Calculated properties

compound & symmetry & system & lab value & method & remark & result \\
\hline
WO$_{3}$ & Pm$\bar{3}$m, cubic & under biaxial strain of +1% in the (001) plane & - & DFT (PBE) & - & strain energy E$_{s}$ 4.838 meV atom⁻¹; mean in-plane stress (negative in compression) 6.139 GPa \\
rock salt ScN & Fm$\bar{3}$m, cubic & uniaxial strain ε = -1.2% along [110] & - & AM05 & - & density of states within about 0.2 eV of the Fermi energy 0.031 states/eV per atom; strain energy E$_{s}$ 2.087 meV atom⁻¹; σ (uniaxial, tension positive) -5.001 GPa \\
Fe$_{6}$CoPt & Amm2, orthorhombic & - & - & PET-OMat-S (machine-learned potential) & - & bulk modulus K 168 GPa \\
Sc$_{5}$In$_{2}$N$_{7}$ & R$\bar{3}$m, rhombohedral & - & - & DFT (r2SCAN) & - & directional harmonic mean hole mass ⟨1/m$_{h}$*⟩⁻¹ 0.418 m_e \\
Fe2PtPdNi2 & P2/m & - & - & DFT (PBE) & - & shortest Pt–X distance (X in the first shell) 2.665 Å; longest Pt–X distance (X = first-shell neighbor) 2.673 Å \\
cubic K$_{2}$PtBr$_{6}$ & - & - & - & DFT (PBEsol) & - & average electron effective mass 0.41 m_e \\
ScNbGe4 & F222 & - & - & DFT (PBEsol) & - & mass density 7.142 g cm⁻³; average nearest-neighbor distance 2.670 Å; a-axis lattice constant 5.097 Å; cell parameter along the b axis 8.728 Å; cell length c 8.956 Å; average Ge-site bond length (14 nearest neighbors) 2.983 Å \\
monoclinic HfO2 & P21/c & - & shear modulus 109.2 GPa (powder, sonic resonance at room temperature), Young's modulus 240 GPa (monoclinic, 298 K); HfO2 (phase not stated): Poisson's ratio 0.2 & DFT (PBE) & - & isotropic shear modulus μ (Hill approximation) 98.80 GPa; Young's modulus (Voigt–Reuss–Hill average) 255.2 GPa; energy relative to the Pca21 phase -28.11 meV atom⁻¹; ν$_{H}$ 0.292; longitudinal sound velocity v$_{l}$ (polycrystalline) 5.801 km s⁻¹ \\
HfZrTiN$_{3}$ & Imm2, orthorhombic & - & - & SevenNet-l3i5 (machine-learned potential) & - & cell volume per atom 11.3 Å³ per atom \\
PbFe$_{2}$SnO$_{6}$ & P4/mmm, tetragonal & - & - & PBEsol+U & - & net magnetization 0.84 μB per atom \\
NiBr$_{2}$ & P$\bar{3}$m1, trigonal & - & NiBr2 (hexagonal): density 5.1 g/cm³ (298 K) & rev-vdW-DF2 & - & mass density 5.217 g cm⁻³; average nearest-neighbor distance 2.533 Å; a-axis lattice constant 3.650 Å; cell length c 6.028 Å; average Ni-site bond length (6 nearest neighbors) 2.533 Å \\
Sn$_{2}$GeSiO$_{8}$ & Cmm2, orthorhombic & under biaxial strain of +2% in the (001) plane & - & MACE-MPA-0 (machine-learned potential) & - & cell volume per atom 10.9 Å³ per atom \\
ordered Ge$_{0.5}$Si$_{2.5}$N$_{4}$ & R$\bar{3}$m, rhombohedral & under biaxial strain of -0.75% in the (0001) plane & - & mBJ & - & calculated band gap E$_{g}$ 3.94 eV \\
GePb$_{2}$C$_{2}$ & R3m, rhombohedral & under 1.5 GPa & - & rVV10 & - & density of states within about 0.2 eV of the Fermi energy 0.358 states/eV per atom \\
CoRuAl$_{2}$ & P4/mmm, tetragonal & - & - & DFT (PBE) & - & density of states within about 0.2 eV of the Fermi energy 0.575 states/eV per atom; average electron speed at the Fermi level 3.823 10⁵ m/s; isotropic shear modulus μ (Hill approximation) 110.2 GPa; Young's modulus (Voigt–Reuss–Hill average) 276.6 GPa; single-crystal elastic constant C11 302.4 GPa; single-crystal elastic constant C12 122.1 GPa \\
Ti$_{3}$HfCN$_{3}$ & Amm2, orthorhombic & - & - & DFT (PBE) & - & longest N–X distance (X = first-shell neighbor) 2.224 Å \\
InAsN$_{2}$ & P$\bar{4}$m2, tetragonal & - & - & DFT (PBE) & - & mass density 5.969 g cm⁻³; average nearest-neighbor distance 2.126 Å; a-axis lattice constant 3.712 Å; cell length c 4.396 Å; average As-site bond length (4 nearest neighbors) 2.091 Å \\
ZrTiNb$_{2}$N$_{4}$ & R3m, rhombohedral & under biaxial strain of -1% in the (0001) plane & - & DFT (r2SCAN) & - & (0001) out-of-plane strain 0.946 % \\
Fe$_{2}$Ga & Cmmm, orthorhombic & - & - & DFT (PBEsol) & - & cell volume per atom 12.1 Å³ per atom \\
HfZrTi2Se8 & P2/m & - & - & PW91 & doubtful: it includes the strain energy of another functional's geometry & E$_{form}$ -1.23 eV per atom \\
BaLa$_{2}$CoO$_{5}$ & P4/mbm, tetragonal & - & - & PBE+U & - & net magnetization 0.00 μB per atom \\
ZnO & P4/nmm, tetragonal & - & ZnO (P63mc): highest zone-centre phonon 552 cm⁻¹ (the silent B1 mode, at 10 K, by inelastic neutron scattering, on a single crystal) & DFT (LDA) & without LO-TO splitting & highest optical phonon frequency at Γ 605 1/cm \\
BaCaHf$_{2}$O$_{6}$ & P4/mmm, tetragonal & - & - & DFT (PBEsol) & - & cell volume per atom 13.9 Å³ per atom \\
CoHg$_{5}$O$_{6}$ & P3m1, trigonal & - & - & HSEsol & - & calculated band gap E$_{g}$ 0.00 eV \\
La$_{4}$Mn$_{3}$FeSi$_{4}$ & Pmm2, orthorhombic & under biaxial strain of -1.5% in the (001) plane & - & PET-OMat-S (machine-learned potential) & - & strain energy E$_{s}$ 2.572 meV atom⁻¹; mean in-plane stress (negative in compression) -1.246 GPa \\
MgZnW$_{2}$O$_{8}$ & P2, monoclinic & uniaxial strain ε = -1% along [001] & - & DFT (PBEsol) & - & directional harmonic mean hole mass ⟨1/m$_{h}$*⟩⁻¹ 2.401 m_e; strain energy E$_{s}$ 0.785 meV atom⁻¹; σ (uniaxial, tension positive) -2.119 GPa \\
HfS$_{2}$ & - & atomically thin sheet & - & hybrid DFT (HSE06) & - & valence band maximum below the vacuum level 6.90 eV \\
ordered Ge$_{0.25}$Si$_{0.75}$O$_{2}$ & P$\bar{4}$m2, tetragonal & - & - & PBE0@PBE & - & calculated minimum vertical band gap 7.535 eV \\
MnPtCo2 & P4mm & - & - & DFT (PBE) & - & cell volume per atom 12.7 Å³ per atom \\
Ba5V3Mn2O15 & P-3m1 & - & - & PBE+U & - & cell volume per atom 13.6 Å³ per atom \\
ZrTiPd2Sn2 & P-4m2 & at 4 GPa & - & hybrid DFT (HSE06) & - & calculated minimum vertical band gap 0.794 eV \\
Mn$_{2}$Sb & P4/nmm, tetragonal & alternating spin-up and spin-down (110) planes & - & LAK & doubtful: it includes the strain energy of another functional's geometry & E − E$_{FM}$ (FM-initialized reference) -9.80 meV per Mn atom \\